DFT results

At the DD-r2SCANH with spin-orbit coupling level, orthorhombic Bi3TaO7 (space group C2221) shows an offset of the lowest direct gap above the band gap computed with DD-r²SCANH of 0.07 eV.
At the r2SCAN+D4 level, trigonal Sb4As2Te3 (space group P-3m1) (remark: only rough, in a semimetal) shows an intermediate-to-maximum principal plasma frequency ratio of 1.
At the G0W0 from r2SCAN level, triclinic Na4PoO5 (space group P-1) shows a G0W0 quasiparticle lifetime of electrons 15 eV above the conduction band minimum of 2.51 fs.
At the the bands' velocities (r2SCAN, with PBEsol's spin-orbit correction) level, rhombohedral RbAuZn2 (space group R3m) (spin-orbit: if heavy) shows a bare plasma frequency from the r2SCAN functional, after any correction for spin-orbit effects of 5.27 eV.
According to r²SCAN, trigonal Ti9O2N4 (space group P-3c1) has an elastic shear modulus of 139 GPa and a modulus of elasticity in tension of 347 GPa.
According to r²SCAN, tetragonal Pd2B (space group P42/mnm) has a mean atomic volume of 13.0 Å3/atom. As measured, Pd2B (Pnnm) has a volume of 12.47 Å³/atom (diffraction).
At the r²SCAN level, tetragonal LiHoMgWN4 (space group I-4) (remark: 4f levels left out) shows a theoretical band gap Eg of 3.15 eV.
According to r2SCAN, from the optical spectrum, cubic PbIn8O8 (space group Fm-3m) has a Drude plasma energy ħω_p of 2.74 eV.
At the r²SCAN level, tetragonal GaO (space group P42/m) (temperature: 300) shows a phonon thermal conductivity along the c axis at room temperature from r2SCAN Boltzmann transport calculations of 45.09 W m⁻¹ K⁻¹.
According to r²SCAN, rhombohedral LiTaO2 (space group R3m) has a calculated density of 9.53 g/cm^3, an E_hull (compound itself excluded from the hull) of 26 meV atom⁻¹ and a cohesive energy per atom of 6.36 eV atom⁻¹.
According to r²SCAN, monoclinic Re4Os2Ir (space group P21/m) has an E_form of -0.16 eV atom⁻¹.
According to r²SCAN, the (10-12) surface of Sc4Hf2Tc3Al3 (space group P-3m1) has a γ_surf of 1.82 J m-2.